First-principles data

Task: estimate the LDA result for a nanosheet of SnSb2Te4 (ε_biax = +1.5% in plane).
Answer: ionisation energy 5.13 eV

When ZnSiO3 (C2/c) is measured, the volume is 11.05 Å³/atom (diffraction).
Task: estimate the MACE-MPA-0 (machine-learned potential) result for zinc metasilicate ilmenite.
Answer: V/N 9.3 A^3/atom

In the lab, unstrained PtSi (Pnma) shows a volume of 14.79 Å³/atom (diffraction).
Task: estimate the PET-OMAD-S (machine-learned potential) result for orthorhombic platinum monosilicide (uniaxial [001] strain of +0.8%).
Answer: V/N 14.9 A^3/atom

Task: estimate the RPBE result for RuFe2Ni in P4/mmm, tetragonal (uniaxial [001] strain of +3%, laterally clamped).
Answer: total magnetic moment per atom 1.47 μB per atom

Task: estimate the rSCAN result for In2GaAl2Sb5 in Cm, monoclinic ((001)-plane biaxial strain: -4.5%, cell clamped out of plane).
Answer: calculated E_gap 0.80 eV

Task: estimate the PET-OMat-S (machine-learned potential) result for CsFe2SiAs in I4mm, tetragonal (+1% biaxial strain parallel to (001)) (remark: doubtful: it relaxed to a cell whose proportions differ from the given one's by over 8%).
Answer: E_strained − E_unstrained 0.188 meV atom⁻¹ and average in-plane stress (tensile positive) 0.136 GPa

Q: What does PBE give for Ni4AgCuSn2 in R-3m, rhombohedral ((0001)-plane biaxial strain: +1.6%, cell clamped out of plane)?
A: The calculated E_gap is 0.00 eV.

Task: estimate the rigid-ion Morse (force field) result for MgZnO2 in Pmmn, orthorhombic (uniaxial [001] strain of +3.6%, laterally clamped).
Answer: E_strained − E_unstrained 11.17 meV atom⁻¹ and tension-positive uniaxial stress 10.24 GPa

Task: estimate the GLLB-SC result for PbCdSSe in R3m, rhombohedral.
Answer: calculated E_gap 2.46 eV

Q: What does PBE give for K2TaNbO6 in P4mm, tetragonal ((001)-plane biaxial strain: +2%, cell clamped out of plane) (remark: doubtful)?
A: The electron effective mass is 0.44 mₑ.

Q: What does PBE give for MgAl2 in Fmmm?
A: The V/N is 18.3 A^3/atom.

Q: What does revPBE+D3(BJ) give for tellurium-I?
A: The frequency of the lowest Γ-point optical mode (negative values denote imaginary frequencies) is 78.97 cm-1.

Q: What does MEAM (force field) give for CoCu in R-3m, rhombohedral?
A: The B0 is 197 GPa.

Q: What does PBE+D3(BJ) give for Mo2Se3Te in P3m1, trigonal (uniaxial [11-20] strain of +2.4%)?
A: The V/N is 21.1 A^3/atom.

As measured, LiNbO3 (R3c) has a formation enthalpy of -1338 kJ/mol.
Q: What does PBEsol give for ferroelectric LiNbO3 in R3c (started as Cc) (remark: doubtful: it includes the strain energy of another functional's geometry)?
A: The formation enthalpy is -2.64 eV/atom.

Q: What does SevenNet-l3i5 (machine-learned potential) give for SnSi5Ge6 in C2, monoclinic?
A: The V/N is 22.9 A^3/atom.

Q: What does PBE give for CoCu2Ni in Cmmm, orthorhombic?
A: The formation enthalpy is 0.13 eV/atom.

In experiments on unstrained NaMgAs (P4/nmm), the volume is 23.26 Å³/atom (diffraction).
Q: What does PBE give for NaMgAs in P4/nmm, tetragonal (-1.2% biaxial strain parallel to (001))?
A: The V/N is 23.0 A^3/atom.

Q: What does MACE-MPA-0 (machine-learned potential) give for Fe5ZnO8 in F-43m, cubic (uniaxial [111] strain of -0.5%) (remark: not the ground state)?
A: The E_strained − E_unstrained is 0.174 meV atom⁻¹ and the tension-positive uniaxial stress is -0.972 GPa.

Task: estimate the WC result for Ta2Se5 in Cmmm (at 1 GPa).
Answer: calculated E_gap 0.00 eV

Task: estimate the LAK result for KAsSiO in R3m, rhombohedral.
Answer: calculated E_gap 0.75 eV

Q: What does PBEsol+U give for Co2WMoO8 in P2, monoclinic (uniaxial [100] strain of -3.6%, laterally clamped)?
A: The calculated E_gap is 0.00 eV.

Experiment gives unstrained SiC (phase not stated) a hole mass of 1 m_e.
Task: estimate the GFN1-xTB (tight binding) result for carborundum in P3m1, trigonal ((10-10)-plane biaxial strain: +3%, cell clamped out of plane).
Answer: hole effective mass mh* harmonically averaged over directions 0.887 mₑ, E_strained − E_unstrained 30.35 meV atom⁻¹ and average in-plane stress (tensile positive) 13.48 GPa

Task: estimate the LDA result for FeSnN2 in P3m1.
Answer: formation enthalpy -0.08 eV/atom

Q: What does CHGNet 0.3.0 (machine-learned potential) give for Cd2VO4 in I4/mmm (remark: doubtful: it relaxed to a cell whose proportions differ from the given one's by over 8%)?
A: The highest Γ-point phonon frequency of the simulation cell is 997.8 cm-1.

Q: What does RPBE give for InGaSTe in Pmn2_1, orthorhombic (uniaxial [100] strain of +1.5%)?
A: The electron effective mass is 0.25 mₑ.

Task: estimate the MACE-MPA-0+D3(BJ) (machine-learned potential) result for In3ScO6 in R3, rhombohedral (-1.5% biaxial strain parallel to (0001)).
Answer: E_strained − E_unstrained 5.479 meV atom⁻¹ and average in-plane stress (tensile positive) -4.614 GPa

Task: estimate the PBE result for SiGe in Pmma, orthorhombic.
Answer: V/N 22.1 A^3/atom

Task: estimate the rev-vdW-DF2 result for CuCrNI in R3m, rhombohedral (under an applied pressure of 1 GPa) (remark: not the ground state).
Answer: unit cell dimension a 3.416 Å, cell length c 20.42 Å, ρ 6.192 g/cc, average nearest-neighbor distance 2.121 Å, minimum first-shell coordination distance d_min of Cu 1.910 Å and maximum first-shell Cu–neighbour separation r_max 1.910 Å

Task: estimate the PBE result for Ru2PtNi in P2/m, monoclinic (lattice fixed to that of Fe2PtNi).
Answer: density of electronic states g(E) within roughly 0.2 eV on either side of the Fermi level 1.396 states/eV per atom, mean Fermi speed 3.277 10⁵ m/s and maximum local spin moment 0.000 μB

Task: estimate the PBE+D3(BJ) result for TiMo2ReS8 in P3m1 (on the lattice of ZrMo2ReS8).
Answer: total magnetic moment per atom 0.03 μB per atom

Task: estimate the PBEsol result for Ga3Al5N8 in P3m1, trigonal (P3m1 chemical order, 38% hetero-pairs).
Answer: E_rel (reference: P3m1 ordering, 25% unlike pairs) 0.788 meV atom⁻¹